MACE-MPA-0+D3(BJ) (machine-learned potential) run on trigonal Cd2AsBr (space group P3m1, #156), +1% biaxial strain in the (0001) plane finished: average volume per atom = 31.4 Å3/atom
PBEsol run on monoclinic PbSi2N4 (space group Cc, #9) (remark: doubtful: it includes the strain energy of another functional's geometry) finished: enthalpy of formation = -0.27 eV atom⁻¹
PBE run on cubic Sm3Co6Zn2 (space group Im-3m, #229) finished: average volume per atom = 16.5 Å3/atom
SevenNet-l3i5 (machine-learned potential) run on trigonal Mg6S5Te (space group P3m1, #156) finished: lowest optical phonon frequency at Γ (imaginary shown as negative) = 33.93 cm^-1
PBEsol run on orthorhombic IrNiSi2 (space group Pmn21, #31), +3% biaxial strain in the (001) plane finished: average volume per atom = 13.6 Å3/atom
SCAN run on trigonal Ag2AuSn (space group P3m1, #156) (remark: doubtful) finished: density of states within about 0.2 eV of the Fermi energy = 0.294 states/eV per atom, mean Fermi velocity ⟨vF⟩ = 11.04 10⁵ m/s
PBEsol run on monoclinic CuCrHfSe4 (space group P2/m, #10), -2% uniaxial strain along [001] finished: average volume per atom = 19.3 Å3/atom
PBEsol run on trigonal Cu2GaAlO4 (space group P-3m1, #164), +2% biaxial strain in the (0001) plane finished: E_strain = 7.457 meV per atom, average in-plane stress (σxx + σyy)/2 (tensile > 0) = 5.755 GPa
RPBE run on rhombohedral TiWCP (space group R3m, #160) finished: enthalpy of formation = -0.51 eV atom⁻¹
PBEsol run on tetragonal BaCoPtAs2 (space group I-4m2, #119) (remark: not the ground state) finished: density of states within about 0.2 eV of the Fermi energy = 0.709 states/eV per atom, spin polarization P close to the Fermi level = 8.19 %, maximum local spin moment = 0.969 μ_B
LDA run on orthorhombic As2O5 (space group Fdd2, #43), +1.2% biaxial strain in the (100) plane finished: average volume per atom = 14.2 Å3/atom; vs experiment: unstrained As2O5 (P212121): volume = 12.07 Å³/atom (diffraction)
PBEsol run on tetragonal YTaO4 (space group P-4m2, #115) finished: lattice constant a = 3.555 Å, c = 5.320 Å, volumetric mass density = 8.247 g/cc, mean nearest-neighbour distance = 2.097 Å, minimum first-shell coordination distance d_min of Ta = 2.024 Å, maximum distance from Ta to its first-shell neighbors = 2.271 Å; vs experiment: YTaO4 (phase not stated): density = 7.5 g/cm³ (Nb-activated phosphor)